Computed values

With PET-OMat-S (machine-learned potential), we obtain for ReRuIr4 (P2/m) an average volume per atom of 14 Å^3/atom. Calculations on ReNi4 (I4/m) with LDA yield an average volume per atom of 11 Å^3/atom. Calculations on Fe2Rh5Pd (I4/mmm) with BEEF-vdW yield an average volume per atom of 14 Å^3/atom. With PBEsol, we obtain for Li₄CaBi₂ (No. 166) an average volume per atom of 23 Å^3/atom. With r2SCAN, we obtain for ScInAlN₃ (No. 156) (under uniaxial strain of -2.4% in the [0001] direction) an average volume per atom of 13 Å^3/atom. With MACE-MPA-0 (machine-learned potential), we obtain for TiAu₆Sn (No. 12) (remark: doubtful: it relaxed to a cell whose proportions differ from the given one's by over 8%) an average volume per atom of 19 Å^3/atom. Calculations on CaAgAs (No. 109) with LDA yield an average volume per atom of 22 Å^3/atom. Measurements on CaAgAs (P-62m) find a volume of 21.32 Å³/atom (diffraction). With HSE06, we obtain for V₆CrOsRu₄ (No. 71) an average volume per atom of 13 Å^3/atom. With r2SCAN+D3(BJ)-ATM, we obtain for C₈H₁₀P₂ (No. 14) (P = 4 GPa) an average volume per atom of 9 Å^3/atom. Calculations on Cs2WO3 (P-62c) with r2SCAN yield an average volume per atom of 29 Å^3/atom. Calculations on chalcopyrite MgSiAs2 (I-42d) (-4.5% biaxial strain in the (100) plane) with LDA yield an average volume per atom of 22 Å^3/atom. With MACE-MPA-0 (machine-learned potential), we obtain for palmierite-type Ba₃V₂O₈ an average volume per atom of 17 Å^3/atom. In the lab, it shows a volume of 15.79 Å³/atom (diffraction). Calculations on SrMg6Al2 (P4/mmm) with TM yield an average volume per atom of 24 Å^3/atom. Calculations on C₅H₅NO₃S (No. 14) with MACE-MPA-0+D3(BJ) (machine-learned potential) yield an average volume per atom of 10 Å^3/atom. Experiment gives it a volume of 10.26 Å³/atom (298 K, diffraction). Calculations on ScZr2Rh4Zn (R-3m) with PET-MAD-S 1.6 (machine-learned potential) yield an average volume per atom of 16 Å^3/atom. Calculations on N (No. 71) with HSE06+D3 yield an average volume per atom of 21 Å^3/atom.